ordered Si1.5Ge0.5C in P3m1, at 1.5 GPa | DFT (PBEsol) | volume: 12.8 Å³/atom
Cd3STe2 in P3m1 | Stillinger-Weber (force field) | volume: 30.7 Å³/atom
PdCrO2 in C2/m, +3% uniaxial strain along [010] | PET-OMat-S (machine-learned potential) (remark: doubtful: it relaxed to a cell whose proportions differ from the given one's by over 8%) | volume: 12.0 Å³/atom
BaFe12B6 in R-3m | DFT (PBE) | volume: 10.8 Å³/atom
CsCl-type CuZr | DFT (PBEsol) | volume: 16.7 Å³/atom
Sr2HfNbO6 in P4/mmm | DFT (PBE) | volume: 13.9 Å³/atom
ordered Ge0.25Sn0.75O in P4mm | rVV10 | volume: 17.8 Å³/atom
MgSnPbBr6 in P312, at 6 GPa | CHGNet 0.3.0 (machine-learned potential) (remark: doubtful: it relaxed to a cell whose proportions differ from the given one's by over 8%) | volume: 27.6 Å³/atom
paraelectric LiNbO3 | DFT-LDA | volume: 10.4 Å³/atom; vs measured: volume 10.29 Å³/atom (diffraction)
PdSe in Fm-3m | WC | volume: 17.8 Å³/atom; vs measured: PdSe (P42/mbc): volume 19.50 Å³/atom (153 K, diffraction)
PdIn in P-6m2 | DFT (PBEsol) | volume: 17.8 Å³/atom
vacancy-ordered double perovskite Cs2PbCl6 in Fm-3m, +1.5% uniaxial strain along [111] | MACE-MPA-0 (machine-learned potential) | volume: 36.7 Å³/atom; vs measured: unstrained Cs2PbCl6 (Fm-3m): volume 31.57 Å³/atom (diffraction)
PbZrO3 in Pnma, +3% uniaxial strain along [010] | DFT (PBEsol) | volume: 14.1 Å³/atom; vs measured: unstrained PbZrO3 (Pbam): volume 14.27 Å³/atom (100 K, diffraction)
Hf2ZrTiO8 in P2, +1% biaxial strain in the (001) plane | PET-MAD-S 1.6 (machine-learned potential) | volume: 13.5 Å³/atom
half-Heusler MgNiBi in F-43m | r2SCAN meta-GGA | volume: 19.8 Å³/atom
Sc2YInO6 in R3, +1.5% biaxial strain in the (0001) plane | r2SCAN meta-GGA | volume: 12.8 Å³/atom